First-principles data

Experimentally, Si3N4 (P63/m) has a formation enthalpy of -828 kJ/mol (powder, 298.15 K, fluorine combustion calorimetry). When β-silicon nitride (P63 starting geometry) is calculated with PBE+D3 (remark: doubtful: it includes the strain energy of another functional's geometry), the formation energy is -1.3 eV/atom.
As measured, CuI (F-43m) has a static permittivity of 6.5. We ran DFT-PBE on marshite (copper(I) iodide) (remark: doubtful) and found that its static ε_r is 8.
We ran DFT-PBE on NiCoSi₄ [R3̄m] and found that its electronic density of states near the Fermi level (within about 0.2 eV) is 0.189 states/eV per atom.
When In2Ga2AsSb3 [R3m] is calculated with MACE-MPA-0+D3(BJ) (machine-learned potential) (remark: without LO-TO splitting), the ω_max(Γ) is 214 cm-1.
When nickel gallium sulfide (NiGa₂S₄) [C2/m] (+0.5% [010] uniaxial strain) is calculated with DFT (LDA), the magnetic moment is 0.0 Bohr magnetons per atom.
When Ti₃TaCo₁₂ [R3̄m] is calculated with DFT (LDA), the lattice parameter along the a axis is 4.958 angstrom, the c-axis lattice parameter is 24.27 angstrom, the density ρ is 9.950 g/cm3, the mean NN distance is 2.466 angstrom, the shortest Ti nearest-neighbour distance is 2.456 angstrom and the maximum first-shell Ti–neighbour separation r_max is 2.481 angstrom.
When YScAl2N4 [Fmmm] is calculated with SevenNet-0 (machine-learned potential), the bulk modulus is 214 GPa.
We ran optB88-vdW on HfTi₄NbC₆ [P3m1] and found that its electronic density of states near the Fermi level (within about 0.4 eV) is 0.217 states/eV per atom.
Experimentally, unstrained Ca3Mn2O7 (Cmc21) has a volume of 11.10 Å³/atom (298 K, diffraction). We ran DFT-PBEsol on Ruddlesden–Popper Ca₃Mn₂O₇ [Cmc2₁] (+3% [001] uniaxial strain) and found that its volume is 11 Å³ per atom.
We ran DFT (LDA) on PbCdSe2 [Cm] (remark: doubtful) and found that its volume is 25 Å³ per atom.
We ran DFT-PBEsol on KLiTa₂O₆ [R3] (at 3 GPa) and found that its volume is 12 Å³ per atom.
When CsKHCl [P4mm] (+1.2% uniaxial strain along [001]) is calculated with DFT-PBEsol, the volume is 33 Å³ per atom.
We ran DFT (LDA) on Sn2ZrS6 [P-3m1] and found that its calculated minimum direct band gap is 1.321 eV.
When alpha-SnO [P4/nmm] is calculated with rev-vdW-DF2, the single-crystal elastic constant C33 is 33.13 GPa, the single-crystal elastic constant C44 is 27.45 GPa and the Voigt-Reuss-Hill Poisson ratio ν_VRH is 0.244.
We ran DFT-PBEsol on NiSn₈Sb [C222] and found that its density ρ is 7.397 g/cm3, its mean NN distance is 2.734 angstrom, its lattice parameter along the a axis is 6.547 angstrom, its length of lattice vector b is 11.33 angstrom, its c-axis lattice parameter is 6.842 angstrom and its Ni-site bond length averaged over the 8 nearest neighbours is 2.696 angstrom.
When orthorhombic tridymite (silica) [C222₁] (+1.5% [010] uniaxial strain) is calculated with DFT-PBE (remark: doubtful), the hole eff. mass (directional harmonic avg.) is 2.538 mₑ.